| formula | symmetry | system | theory | remark | mean atomic volume [A^3/atom] | measured |
|---|---|---|---|---|---|---|
| PtSSe | P3m1 | - | r2SCAN+D3(BJ) | - | 20 | - |
| CaLaAg | I4mm | - | SevenNet-l3i5 (machine-learned potential) | - | 32 | - |
| C14 TiCr2 | P63/mmc | - | r2SCAN | - | 13 | volume = 14.05 Å³/atom (diffraction) |
| Mg-Fe-Ir-Sn compound MgFeIrSn | No. 216 | - | optB88-vdW | - | 16 | - |
| Si$_2$CGe | No. 26 | -0.5% equibiaxial strain in (100) | GFN1-xTB (tight binding) | - | 16 | - |
| In4Ga2AlP7 | R3m | - | r2SCAN | - | 23 | - |
| HfMo$_3$N$_4$ (hafnium molybdenum nitride) | No. 12 | - | PBEsol | - | 10 | - |
| InAl$_4$Sb$_5$ (indium aluminum antimonide) | No. 44 | - | r2SCAN | - | 30 | - |
| Hf$_2$Ge (hafnium germanide) | No. 140 | -1.5% uniaxial deformation along [110] | r2SCAN+D3(BJ)+SOC | - | 19 | - |
| SrPd$_2$B$_2$ (strontium palladium boride) | No. 70 | - | r2SCAN | - | 16 | - |
| Mg$_3$Be$_2$Se$_2$Te$_3$ | No. 160 | - | r2SCAN | - | 26 | - |
| HfSnO$_4$ (hafnium tin oxide) | No. 31 | +2% uniaxial deformation along [001] | PBEsol | - | 12 | - |
| C5H5BrClN | Pca21 | at 0.5 GPa | r2SCAN+D3(BJ) | - | 12 | C5H5BrClN (Pca21) at ambient pressure: volume = 12.89 Å³/atom (297 K, diffraction) |
| Rh-Pt-Ni compound Rh$_5$PtNi$_4$ | No. 156 | - | PBEsol | - | 13 | - |
| Ca$_2$SnO$_4$ (calcium tin oxide) | No. 139 | - | HSE06 | - | 14 | Ca2SnO4 (Pbam): volume = 13.02 Å³/atom (diffraction) |
| La2Ir4GeSi3 | P-4m2 | -2.4% biaxial strain in the (001) plane | PET-OMat-S (machine-learned potential) | - | 18 | - |
| TcF$_6$ (technetium fluoride) | No. 148 | - | r2SCAN+D3(BJ) | doubtful | 13 | - |
| Y$_2$Co$_2$CPb$_2$ | No. 12 | - | PBEsol | - | 19 | - |
| zincblende CdSe | - | - | r2SCAN | - | 29 | CdSe (P63mc): volume = 28.05 Å³/atom (diffraction) |
| TaZrS$_2$Te$_2$ | No. 156 | -1.2% uniaxial deformation along [1-100] | rev-vdW-DF2 | - | 24 | - |
| La-In-Ga compound La$_6$InGa | No. 187 | pressurized to 3 GPa | r2SCAN | - | 29 | - |
| MnRuBr$_6$ (manganese ruthenium bromide) | No. 12 | -0.8% equibiaxial strain in (010) | r2SCAN+rVV10 | - | 27 | - |
| C$_5$BCl$_2$MnO$_5$ | No. 43 | pressurized to 2 GPa | SevenNet-0+D3(BJ) (machine-learned potential) | - | 15 | C5BCl2MnO5 (Fdd2) at ambient pressure: volume = 17.30 Å³/atom (173 K, diffraction) |
| La$_2$YO$_4$Cl | No. 123 | - | SevenNet-l3i5 (machine-learned potential) | - | 19 | - |
| NiPb$_2$AsO$_6$ | No. 139 | - | PBE+U | - | 12 | - |
| Sb$_4$As$_2$TeS$_3$ | No. 8 | +0.8% uniaxial deformation along [010] | HSE06+D3 | - | 26 | - |
| Ca$_2$Cr$_2$N$_3$ (calcium chromium nitride) | No. 12 | - | PBEsol | - | 12 | - |
| CS$_2$ | No. 167 | - | rVV10 | - | 25 | - |
| Zn7S5SeTe | R3m | - | HSE06 | - | 22 | - |
| OsBi$_6$O$_{12}$ (osmium bismuth oxide) | No. 148 | - | r2SCAN+D3(BJ) | - | 15 | - |
| Cr2PdTe6 | P-31m | at 2 GPa | MS-B86bl | - | 24 | - |
| SiSn | P-3m1 | -2% uniaxial strain along [11-20] | HSE06 | - | 27 | - |